Computed values

Compound & Space group & Case & expt. & Theory & Remark & Formation energy [eV/atom] \\
\hline
SrPtSnSiGe & P4mm & 2 + 2 superlattice & - & HSE06 & - & -0.65 \\
monoclinic AgLaPdPtAl₂ & P2/m, no. 10 & (1,1) superlattice & - & optB88-vdW & doubtful: it includes the strain energy of another functional's geometry & -0.82 \\
monoclinic LaAgO₂ & P2/c, no. 13 & - & - & SevenNet-0+D3(BJ) (machine-learned potential) & - & -2.23 \\
Cu3Ti-type Cu₃Sn & - & - & formation enthalpy -32.8 kJ/mol (orthorhombic Cu3Ti type) & PBEsol & - & -0.02 \\
tetragonal Na₂Sr₂ZnHgBi₂ & P4̄m2, no. 115 & (2,2) superlattice & - & r2SCAN & - & -0.60 \\
orthorhombic Hf₂V₂FeRuNi₂ & Pmm2, no. 25 & (1,1) superlattice & - & MS-B86bl & doubtful: it includes the strain energy of another functional's geometry & -0.27 \\
Ag2SnAsSe2S2 & P1 & 1 + 1 superlattice & - & r2SCAN & - & -0.19 \\
orthorhombic TiBrClI₂ & Cmmm, no. 65 & (2,2) superlattice & - & rev-vdW-DF2 & - & -1.31 \\
Ca2Pb2AsP & P4mm & - & - & mBEEF & - & -0.77 \\
rhombohedral CdHgSeS & R3̄m, no. 166 & (4,4) superlattice & - & PBEsol & - & -0.28 \\
orthorhombic La₂TeSO₂ & Aem2, no. 39 & (2,2) superlattice & - & PBEsol & - & -2.59 \\
tetragonal SrYO₂I & I4mm, no. 107 & - & - & HSE06 & - & -2.94 \\
trigonal LiCoIrSi & P3m1, no. 156 & (3,3) superlattice & - & PBEsol & - & -0.56 \\
monoclinic WV₂Re₂Al & Pm, no. 6 & (2,2) superlattice & - & PBEsol & - & -0.03 \\
monoclinic Zr₂TiSnS₂Se₆ & Cm, no. 8 & (2,2) superlattice & - & BEEF-vdW & doubtful: it includes the strain energy of another functional's geometry & -1.03 \\
BaSrC4 & Cm & 1 + 1 superlattice & - & RPA@r2SCAN & - & -0.20 \\
orthorhombic SrNiRuSiGe & Imm2, no. 44 & (3,3) superlattice & - & r2SCAN & - & -0.60 \\
Ti4InPb & Amm2 & 1 + 1 superlattice & - & LAK & doubtful: it includes the strain energy of another functional's geometry & -0.01 \\
tetragonal ZrTaV₂GeSi & P4mm, no. 99 & (1,1) superlattice & - & PBEsol & - & -0.63 \\
L12 Pt₃Ga & - & - & formation enthalpy -165 kJ/mol (powder, direct synthesis calorimetry at 1373 K) & PET-MAD-S 1.6 (machine-learned potential) & - & -0.47 \\
hexagonal NbMoB₄ & P6/mmm, no. 191 & (2,2) superlattice & - & r2SCAN & - & -0.51 \\
tetragonal LiHg₂InS₄ & I4̄, no. 82 & - & - & r2SCAN & - & -0.67 \\
TaMnNi2 & I4/mmm & - & - & PET-OMat-S (machine-learned potential) & - & -0.21 \\
orthorhombic ZrTaCo & Fmmm, no. 69 & - & - & r2SCAN & - & -0.16 \\